According to DFT (r2SCAN), In_Sn in tetragonal silver copper tin selenide AgCu₂SnSe₄ (I4̄2m) (1 of 4 replaced) has an electronic DOS in a window of about ±0.4 eV centered on the Fermi energy of 0.550 states/eV per atom. At the SevenNet-l3i5 (machine-learned potential) level, the (101̄0) trigonal intermetallic Mg₃IrCu₂ surface (P3̄m1) (7.6 Å thick film) shows an E_surf of 1.19 J/m^2. At the DFT (r2SCAN) level, orthorhombic intermetallic SrIrIn₂ (Cmcm) shows a unit cell dimension a of 4.365 Å, a b of 11.02 Å and a cell length c of 8.056 Å. When it is measured, a = 4.348, b = 11.026, c = 7.986 Å (powder, X-ray diffraction, on the paper's own axes). According to HSEsol, a neutral Pd vacancy (11-fold site) in SrCaPd4In2 (P-6m2) (32-atom cell) has an electronic DOS in a window of about ±0.4 eV centered on the Fermi energy of 0.401 states/eV per atom. At the DFT-PBEsol level, Mo_Sc (next to 3 Si and 3 Te) in rhombohedral Sc₈SeSi₃Te₄ (R3̄m) (1 of 16 replaced) shows an electronic DOS in a window of about ±0.4 eV centered on the Fermi energy of 0.415 states/eV per atom. At the DFT-PBEsol level, V substituting for Pd in PdSe2 (Pa-3) (1 in 8) shows a substitution energy of -0.93 eV. At the PET-OMAD-S (machine-learned potential) level, monoclinic Ge₂Nb₂Si₄W (C2) shows a volume of 14.5 Å³ per atom. At the DFT (r2SCAN) level, tetragonal intermetallic Sc₅RuAu₄ (P4/mmm) shows a unit cell dimension a of 3.320 Å, a cell length c of 17.00 Å, a mass density of 9.873 g/cm³, an avg. NN distance r_NN of 2.878 Å and a shortest nearest-neighbor distance of 2.792 Å. According to DFT (r2SCAN), a neutral Ga-on-La antisite (8-fold site) in La3YGa4 (P4/mmm) (32-atom cell) has an electronic DOS in a window of about ±0.4 eV centered on the Fermi energy of 0.611 states/eV per atom. According to DFT (r2SCAN), trigonal B₂GaP₂Sb (P3m1) has an enthalpy of formation of -0.02 eV/atom. According to PET-OMat-S (machine-learned potential), As_Se (site 2 of 3) in triclinic Pt₅Se₆Te₄ (P1̄) (1 of 12 replaced) (remark: doubtful: it includes the strain energy of another functional's geometry) has a substitution energy of 0.25 eV. According to DFT (LDA), the (110) orthorhombic intermetallic Ba₂MgBi₂ surface (Cmc2₁) (19.2 Å thick film) has a computed E_g^dir of 0.546 eV. At the DFT-PBEsol level, Rh_In⁰ in trigonal intermetallic LaRhIn (P31m) (27-atom host supercell, chemical potentials taken from the elemental phases) shows a defect formation energy of 1.03 eV. At the DFT (r2SCAN) level, monoclinic CN₅Ta₅W (Pm) shows a unit cell dimension a of 5.225 Å, a b of 2.897 Å and a cell length c of 9.011 Å. At the DFT-PBEsol level, trigonal strontium lead telluride Sr₅PbTe₆ (P3̄1m) shows a bulk modulus K of 36 GPa. At the BLYP level, orthorhombic intermetallic RuSnPb (Ima2) shows a computed VBM–CBM gap of 0.00 eV. According to HSE06@PBE, a two-dimensional crystal of monoclinic S₃SeW₂ (P2₁/m) (thickness of 2 layers) has a computed E_g^dir of 2.186 eV. At the BEEF-vdW level, VRuTe3 (R-3) shows an enthalpy of formation of -0.20 eV/atom. At the HSE03 level, hexagonal intermetallic CaPd₂Ga₃ (P6/mmm) shows an electronic DOS in a window of about ±0.4 eV centered on the Fermi energy of 0.366 states/eV per atom. According to DFT-PBEsol, a neutral Ni-on-Co antisite (next to 6 Co and 6 Ni) in Co7Ni2 (P-31m) (27-atom cell) has an electronic DOS in a window of about ±0.4 eV centered on the Fermi energy of 1.100 states/eV per atom, a near-E_F spin polarization of -60.49 %, a cell spin magnetic moment of 37.2 μB and a highest spin moment of any atom of 1.730 μB. According to optB88-vdW, MnFeCoPt (P4mm) (remark: doubtful: it includes the strain energy of another functional's geometry) has an enthalpy of formation of 0.01 eV/atom. At the hybrid DFT (HSE06) level, V_O⁰ (site 3 of 6) in triclinic AuI₄O₁₂Rb (P1) (36-atom host supercell, chemical potentials taken from the elemental phases) shows a defect formation energy of 1.42 eV. According to optB86b-vdW, monoclinic intermetallic Ag₇CuAu (Cm) (remark: doubtful: it includes the strain energy of another functional's geometry) has an excess enthalpy over a mechanical mixture of C2/m Ag₇Cu₂ and C2/m Ag₇Au₂ of 0.572 meV per atom. According to r²SCAN+rVV10, V_Ba⁰ in rhombohedral Ba₂La₂NiO₁₂Te₂ (R3̄) (38-atom host supercell, chemical potentials taken from the elemental phases) (remark: doubtful: it includes the strain energy of another functional's geometry) has a defect formation energy of 10.47 eV.